Computed values

Formula; Space group; System; Theory; Remark; Result; measured
Zr4SiGe; I422; -; MACE-MPA-0 (machine-learned potential); -; "ω_max(Γ) of the simulation cell 227.3 cm⁻¹; energy of mixing ΔE_mix (reference states: Zr2Si and Zr2Ge, both in space group I4/mcm) 5.281 meV per atom"; -
Mg2CdZnTe4; P-4m2; +1% biaxial strain in the (110) plane; LDA+U; -; "lowest zone-center optical phonon frequency (negative if imaginary) 32.38 cm⁻¹; mean electronic dielectric constant ε∞ 7.116; direction-averaged n(0) 2.667"; -
Mg2SnGeSe6; R3; -; HSE06; -; formation enthalpy -0.64 eV/atom; -
S5 Sn2; C2/m; -; PBEsol; -; formation enthalpy -0.09 eV/atom; -
ordered Hf0.5Ti0.5B2; P6/mmm; -; HSE06; doubtful: it includes the strain energy of another functional's geometry; formation enthalpy -1.12 eV/atom; -
Ag1 As2 Au1 Ba2; Amm2; -; LDA; -; average DOS within approximately ±0.4 eV of the Fermi level 0.089 states/eV per atom; -
CuBS2; I-42d; +0.75% biaxial strain in the (100) plane; HISS; -; calculated VBM–CBM gap 3.29 eV; CuBS2 (I-42d): optical gap = 3.61 eV (at an unstated temperature, by diffuse reflectance, on a powder)
NbSbP2O10; P4mm; +1.6% biaxial strain in the (001) plane, other dimensions held; r2SCAN; -; "mean nearest-neighbor separation 1.633 Å; smallest first-neighbour distance of niobium 1.778 Å; largest Nb–ligand distance in the first coordination shell 2.157 Å"; -